First-principles data

Within PET-OMat-S (machine-learned potential), CdBe₂HgS₄ (cadmium beryllium mercury sulfide) (I4̄2m) is found to have a shear modulus (Hill average) of 32.01 GPa, a Young's modulus (Hill average) of 83.08 GPa, an elastic constant C11 of 93.35 GPa, an elastic constant C12 of 49.35 GPa, an elastic constant C13 of 55.84 GPa and an elastic constant C33 of 112.1 GPa.
Within SevenNet-l3i5 (machine-learned potential), NdIrSb (I41md) is found to have a shear modulus (Hill average) of 12.62 GPa, a Young's modulus (Hill average) of 36.31 GPa, an elastic constant C11 of 108.8 GPa, an elastic constant C12 of 77.24 GPa, an elastic constant C13 of 96.91 GPa and an elastic constant C33 of 178.5 GPa.
Sr₅Pt₄ intermetallic (C2/m) was studied in MACE-MPA-0 (machine-learned potential), where its shear modulus (Hill average) equals 18.91 GPa, its Young's modulus (Hill average) equals 48.53 GPa, its Poisson's ratio (Hill average) equals 0.284, its longitudinal speed of sound in a polycrystal equals 2.890 km/s, its transverse speed of sound in a polycrystal equals 1.588 km/s and its elastic Debye temperature equals 169.6 K.
Within r2SCAN, Na₂MgH₄ (sodium magnesium hydride) (I4/mmm) is found to have a shear modulus (Hill average) of 25.39 GPa, a Young's modulus (Hill average) of 60.52 GPa, an elastic constant C11 of 65.66 GPa, an elastic constant C12 of 13.06 GPa and an elastic constant C13 of 18.73 GPa.
Within Stillinger-Weber (force field), CdHgZn3Te5 (R3m) is found to have a shear modulus (Hill average) of 19.35 GPa, a Young's modulus (Hill average) of 51.31 GPa, an elastic constant C11 of 82.16 GPa, an elastic constant C12 of 37.93 GPa, an elastic constant C13 of 32.55 GPa and an elastic constant C33 of 73.68 GPa.
Within PET-MAD-S 1.6 (machine-learned potential), BaSrMg₂Ag₂ intermetallic (Cmcm) is found to have a shear modulus (Hill average) of 14.84 GPa, a Young's modulus (Hill average) of 38.26 GPa, a highest zone-centre vibration of the computed cell of 232.6 cm⁻¹, an energy relative to the Fmm2 order of -0.789 meV/atom, a Poisson's ratio (Hill average) of 0.289 and a longitudinal speed of sound in a polycrystal of 3.313 km/s.
Within PET-MAD-S 1.6 (machine-learned potential), Nb₂MoIr intermetallic (P4/mmm) is found to have a shear modulus (Hill average) of 64.40 GPa, a Young's modulus (Hill average) of 173.4 GPa, an elastic constant C11 of 274.9 GPa, an elastic constant C12 of 163.5 GPa, an elastic constant C13 of 133.2 GPa and an elastic constant C33 of 280.8 GPa.
Within MACE-MPA-0 (machine-learned potential), Y3ScGa4O12 (Pm) is found to have a shear modulus (Hill average) of 78.17 GPa, a Young's modulus (Hill average) of 204.6 GPa, a Poisson's ratio (Hill average) of 0.309, a longitudinal speed of sound in a polycrystal of 6.963 km/s, a transverse speed of sound in a polycrystal of 3.660 km/s and an elastic Debye temperature of 545.7 K.
Ni₃Co₄Pt₃ intermetallic (P3m1) was studied in EAM (force field), where its shear modulus (Hill average) equals 55.63 GPa, its Young's modulus (Hill average) equals 151.8 GPa, its elastic constant C11 equals 263.9 GPa, its elastic constant C12 equals 169.6 GPa, its elastic constant C13 equals 133.2 GPa and its elastic constant C33 equals 276.6 GPa.
Within PET-OMat-S (machine-learned potential), In₆Al₂Sb₃As₅ (R3m) is found to have a shear modulus (Hill average) of 23.84 GPa, a Young's modulus (Hill average) of 61.00 GPa, an elastic constant C11 of 80.87 GPa, an elastic constant C12 of 30.20 GPa, an elastic constant C13 of 25.46 GPa and an elastic constant C33 of 90.41 GPa.
Within vdW-DF3-opt2, Sr₄CuAuSb₂ (strontium copper gold antimonide) (P4/mmm) is found to have a shear modulus (Hill average) of 24.28 GPa, a Young's modulus (Hill average) of 60.69 GPa, an elastic constant C11 of 71.68 GPa, an elastic constant C12 of 30.75 GPa and an elastic constant C13 of 19.42 GPa.
CsK2I3 (P-3m1) was studied in PET-MAD-S 1.6+D3(BJ) (machine-learned potential), where its shear modulus (Hill average) equals 6.37 GPa, its Young's modulus (Hill average) equals 16.24 GPa, its elastic constant C11 equals 19.35 GPa, its elastic constant C12 equals 5.53 GPa, its elastic constant C13 equals 10.17 GPa and its elastic constant C33 equals 18.41 GPa.
Within r2SCAN, Ba₃GeO (Pm3̄m) is found to have a shear modulus (Hill average) of 27.21 GPa, a Young's modulus (Hill average) of 67.25 GPa, an elastic constant C11 of 83.28 GPa, an elastic constant C12 of 22.02 GPa, an elastic constant C44 of 25.14 GPa and a Poisson's ratio (Hill average) of 0.236.
Rb₂CdGeO₄ (I4̄) was studied in MACE-MPA-0 (machine-learned potential), where its shear modulus (Hill average) equals 14.77 GPa, its Young's modulus (Hill average) equals 40.06 GPa, its elastic constant C11 equals 93.60 GPa, its elastic constant C12 equals 26.33 GPa, its elastic constant C13 equals 40.24 GPa and its elastic constant C33 equals 43.83 GPa.
YTi₃N₄ (yttrium titanium nitride) (P6₃/mmc) was studied in GFN1-xTB (tight binding), where its shear modulus (Hill average) equals 92.92 GPa, its Young's modulus (Hill average) equals 233.9 GPa, its elastic constant C11 equals 333.5 GPa, its elastic constant C12 equals 141.8 GPa, its elastic constant C13 equals 76.72 GPa and its elastic constant C33 equals 235.8 GPa.
Within MACE-MPA-0 (machine-learned potential), Cu₂TiS₂Te (Imm2) is found to have a shear modulus (Hill average) of 14.85 GPa, a Young's modulus (Hill average) of 40.82 GPa, a Poisson's ratio (Hill average) of 0.374, a longitudinal speed of sound in a polycrystal of 3.978 km/s, a transverse speed of sound in a polycrystal of 1.782 km/s and an elastic Debye temperature of 214.6 K.
Within MACE-MPA-0 (machine-learned potential), Nb₂TiTa₅ intermetallic (Imm2) is found to have a shear modulus (Hill average) of 26.78 GPa, a Young's modulus (Hill average) of 76.34 GPa, a Poisson's ratio (Hill average) of 0.425, a longitudinal speed of sound in a polycrystal of 3.975 km/s, a transverse speed of sound in a polycrystal of 1.433 km/s and an elastic Debye temperature of 184.5 K.
Within PET-OMat-S (machine-learned potential), KNi₂IO₆ (R3) (remark: not the ground state) is found to have a shear modulus (Hill average) of 42.69 GPa, a Young's modulus (Hill average) of 112.2 GPa, an elastic constant C11 of 175.0 GPa, an elastic constant C12 of 84.04 GPa, an elastic constant C13 of 56.40 GPa and an elastic constant C33 of 165.7 GPa.
Within SevenNet-l3i5 (machine-learned potential), CaAlNO (Pca21) is found to have a shear modulus (Hill average) of 52.17 GPa, a Young's modulus (Hill average) of 136.6 GPa, a Poisson's ratio (Hill average) of 0.309, a longitudinal speed of sound in a polycrystal of 7.929 km/s, a transverse speed of sound in a polycrystal of 4.168 km/s and an elastic Debye temperature of 584.0 K.
Within PET-OMat-S (machine-learned potential), Cr₂MoAg₁₂ intermetallic (I4/m) is found to have a shear modulus (Hill average) of 33.30 GPa, a Young's modulus (Hill average) of 88.38 GPa, an elastic constant C11 of 120.8 GPa, an elastic constant C12 of 61.45 GPa, an elastic constant C13 of 75.50 GPa and an elastic constant C33 of 100.7 GPa.
Within PET-OMat-S (machine-learned potential), GaAlB₂As₄ (P1) is found to have a shear modulus (Hill average) of 54.87 GPa, a Young's modulus (Hill average) of 135.8 GPa, a highest zone-centre vibration of the computed cell of 614.8 cm⁻¹, an energy relative to the Amm2 order of 16.44 meV/atom, a Poisson's ratio (Hill average) of 0.237 and a Vickers hardness (empirical estimate) of 8.285 GPa.
MnFe₂Al₄ intermetallic (R3̄m) was studied in PET-OMat-S (machine-learned potential), where its shear modulus (Hill average) equals 45.41 GPa, its Young's modulus (Hill average) equals 121.4 GPa, its elastic constant C11 equals 239.8 GPa, its elastic constant C12 equals 88.23 GPa, its elastic constant C13 equals 76.02 GPa and its elastic constant C33 equals 173.1 GPa.
titanium (Ti) (Fm3̄m) was studied in PET-OMat-S (machine-learned potential), where its shear modulus (Hill average) equals 34.29 GPa, its Young's modulus (Hill average) equals 90.74 GPa, its elastic constant C11 equals 116.0 GPa, its elastic constant C12 equals 70.13 GPa, its elastic constant C44 equals 44.88 GPa and its Poisson's ratio (Hill average) equals 0.323. As measured, Ti (P63/mmc) has a shear modulus of 43.4 GPa (single crystal, Hill average of measured single-crystal constants). As measured, Ti (hcp, P63/mmc) has a Young's modulus of 116 GPa and a Poisson's ratio of 0.34.
Within LDA, KSnBi intermetallic (P6₃mc) is found to have a shear modulus (Hill average) of 13.98 GPa, a Young's modulus (Hill average) of 35.03 GPa, an elastic constant C11 of 48.12 GPa, an elastic constant C12 of 18.48 GPa, an elastic constant C13 of 14.28 GPa and an elastic constant C33 of 29.71 GPa.